DFT results

[r2SCAN meta-GGA] HgGaAlTe4 [I-4]: computed energy gap = 1.49 eV
[evGW@r2SCAN] Ba2OTe [P4/nmm, #129]: computed energy gap = 3.25 eV [measured: optical gap 3.0 eV (approximate value)]
[HSE06 hybrid DFT] ordered Ru5Si0.5Ge0.5 [C2/m, #12]: computed energy gap = 0.00 eV
[GW (G0W0 from HSE06)] ordered In0.5Ga0.25Al0.25P [Pmm2, #25], at the lattice parameters of In2GaAlAs4: computed energy gap = 1.55 eV [measured: unstrained In0.5Ga0.25Al0.25P (alloy, F-43m): band gap 2.25 eV (disordered alloy, at direct-indirect crossover composition)]
[SOGGA] MoRu2 [C2/c]: computed energy gap = 0.00 eV
[r2SCANh+SOC] ordered Mg0.25Hg0.75Se [I-42m, #121]: computed energy gap = 0.68 eV
[HSE06 hybrid DFT] Pb3Sn2Se5 [Immm, #71]: computed energy gap = 0.28 eV
[GGA-PBEsol] CsRb2InBr3Cl [Pm, #6]: computed energy gap = 3.12 eV
[HSE06 hybrid DFT] LaNiO3 [R-3c, #167]: computed energy gap = 0.00 eV [measured: band gap 0 eV (a metal, no gap)]
[M06-SX] ordered Si0.5Ge0.5 [Fmmm, #69], at p = 2 GPa: computed energy gap = 0.29 eV [measured: Si0.5Ge0.5 (alloy, amorphous): optical gap 1.45 eV (film, hydrogenated a-Si,Ge:H, about 50 at.% Ge, glow discharge, Tauc plot)]
[RS-DDH] NaNbF6 [Fm-3m, #225]: computed energy gap = 11.24 eV
[DFT-LDA] InGa4Sb2P3 [Cm]: computed energy gap = 0.18 eV
[HSE06+D3(BJ)] ZrSeS4 [P2/m, #10]: computed energy gap = 1.28 eV
[GGA-PBEsol] Ga3BN4 [P-43m, #215]: computed energy gap = 2.54 eV
[DD-PBE0] TiSnO4 [I41/amd, #141], at the lattice parameters of HfSnO4: computed energy gap = 4.24 eV
[DD-RSH-CAM] CaAl2Si2-type BaMg2As2: computed energy gap = 1.71 eV
[HSE06 hybrid DFT] ordered Ga0.5Al0.5N [Pmc21, #26], (001)-plane biaxial strain: -1%: computed energy gap = 4.51 eV
[GAM] BaSr2NiS4 [C2/c, #15] (remark: not the ground state): computed energy gap = 0.20 eV
[SCAN] BeGePAs [I212121]: computed energy gap = 0.96 eV
[rSCAN] FeGaSi [F-43m, #216]: computed energy gap = 0.00 eV
[r2SCAN+D3(BJ)] ordered AlTe0.5Se0.5 [R3m, #160], at the lattice parameters of Ga2TeSe: computed energy gap = 1.18 eV
[HISS] rock-salt AlN: computed energy gap = 6.96 eV [measured: AlN (2H, P63mc): band gap 6.2 eV (300 K)]
[HSE06 hybrid DFT] TiSiC2 [P-4m2], +2% uniaxial strain along [001]: computed energy gap = 0.93 eV
[DSH] ordered Sr0.75Ca0.25S [Cmmm, #65]: computed energy gap = 4.29 eV
[HSE06 hybrid DFT] Hf2Ge [I4/mcm, #140], +1.5% uniaxial strain parallel to [100]: computed energy gap = 0.00 eV [measured: unstrained Hf2Ge (I4/mcm): band gap 0 eV (metallic, no gap)]
[DD-RSH-CAM] ordered In0.25Al0.75Sb0.5P0.5 [P3m1, #156], +0.5% uniaxial strain parallel to [1-100]: computed energy gap = 0.75 eV
[mBJ] BaCaZnTe3 [Cmcm], +6.75% shear strain between [001] and [100]: computed energy gap = 1.88 eV
[HISS] zinc-blende InSb [F-43m], +1% uniaxial strain along [110]: computed energy gap = 0.68 eV [measured: unstrained InSb (sphalerite, F-43m): band gap 0.18 eV (at Γ)]
[AM05] Cs2IrClBr5 [I4mm, #107]: computed energy gap = 0.00 eV
[r2SCAN meta-GGA] TaIrTiAl [F-43m, #216] (remark: not the ground state): computed energy gap = 0.00 eV
[HSE06 hybrid DFT] NaTaO3 [R-3]: computed energy gap = 6.31 eV [measured: NaTaO3 (perovskite): band gap 4.0 eV (approximate value)]
[PBEsol0] ordered ZnSe0.75Te0.25 [Cm, #8]: computed energy gap = 2.47 eV